1. monoclinic HfPtS4 in P2/m, under biaxial strain of -2.4% in the (100) plane: LAK theoretical band gap 1.02 eV
2. SrCuZnGe2 in I-4m2, +0.75% biaxial strain in the (001) plane: r2SCAN+rVV10 theoretical band gap 0.00 eV
3. monoclinic In3Cu5O4 in Cm, under biaxial strain of -2% in the (010) plane: DFT (PBEsol) theoretical band gap 0.00 eV
4. rhombohedral SrLi3AuSb2 in R3m: DFT (PBEsol) theoretical band gap 0.00 eV
5. tetragonal CdSnSSe in P4/mmm: SCAN theoretical band gap 0.00 eV
6. rhombohedral Cs2HF in R-3m, -1.2% strain applied along the [0001] axis: r2SCAN+rVV10 theoretical band gap 3.57 eV
7. cubic AgAu2Sn in F-43m, keeping the AgCu2Sn lattice: DFT (r2SCAN) theoretical band gap 0.00 eV
8. CdZn2HgSe2Te2 in Cmm2, +6.75% shear strain between [010] and [100]: LAK theoretical band gap 0.73 eV
9. orthorhombic GaAl2As3 in Imm2, -3.6% strain applied along the [100] axis: hybrid DFT (HSE06) theoretical band gap 1.80 eV
10. rhombohedral ordered Mg0.5Zn0.5O in R-3m, under biaxial strain of -0.8% in the (0001) plane: PBE0@PBE theoretical band gap 4.94 eV; vs measured: Mg0.5Zn0.5O (alloy, P63mc): band gap = 4.5 eV (film)
11. monoclinic Mo3Al8 in C2/m, -3% strain applied along the [010] axis: DFT (PBEsol) theoretical band gap 0.00 eV
12. orthorhombic InAl2N3 in Cmc21, under biaxial strain of +2% in the (001) plane: DFT (PBE) theoretical band gap 1.90 eV
13. monoclinic WTa5Cr2N8 in Cm, keeping the WMo5Cr2N8 lattice: hybrid DFT (HSE06) theoretical band gap 0.00 eV
14. WMo2N3 in P-6m2, +2% biaxial strain in the (11-20) plane: DFT (PBEsol) theoretical band gap 0.00 eV
15. Ga2AlP3 in I-4m2, -0.8% biaxial strain in the (001) plane: DFT (PBEsol) theoretical band gap 1.46 eV
16. orthorhombic WHfIr2O8 in Pmmm, keeping the WRuIr2O8 lattice: TPSS theoretical band gap 0.00 eV